First-principles data

K2NiF4-type strontium orthotitanate, uniaxial strain ∥ [100]: -1% by rigid-ion Morse (force field) → volume 14 Å³ per atom; vs experiment: unstrained Sr2TiO4 (I4/mmm): volume = 13.58 Å³/atom (diffraction)
SnSi5Ge6 [Cm], +1% uniaxial strain along [010] by DFT-PBEsol → volume 23 Å³ per atom
SnGeSi$_2$O$_8$ [Pm] by DFT-PBE → volume 10 Å³ per atom
Hf$_3$Zr$_2$N$_5$ [R$\bar{3}$m], uniaxial strain ∥ [010]: -1.5% by DFT-PBE → volume 12 Å³ per atom
PtGe$_2$Te$_3$ [Immm] by vdW-DF-cx → volume 24 Å³ per atom
AlCu [P4/mmm], +2.25% biaxial strain parallel to (001) by DFT-r2SCAN → volume 13 Å³ per atom; vs experiment: unstrained AlCu (C2/m): volume = 14.03 Å³/atom (diffraction)
Ge$_2$ScGaTe$_5$ [P3m1] by rev-vdW-DF2 → volume 28 Å³ per atom
Ag$_5$AuSn$_2$ [Amm2] by PET-OMat-S (machine-learned potential) → volume 19 Å³ per atom
rutile NbO2 [P42/mnm], at 4 GPa by DFT-PBE → volume 12 Å³ per atom; vs experiment: NbO2 (I41/a) at ambient pressure: volume = 11.71 Å³/atom (diffraction)
Zr$_4$AlN$_3$ [P6$_3$/mmc] by PET-OMAD-S (machine-learned potential) → volume 14 Å³ per atom
zirconium diselenide [P$\bar{3}$m1], external pressure of 3 GPa by rev-vdW-DF2 → volume 23 Å³ per atom
hexagonal-diamond germanium [P6$_3$/mmc] by DFT-r2SCAN → volume 23 Å³ per atom; vs experiment: Ge (Fd-3m): volume = 22.63 Å³/atom (diffraction)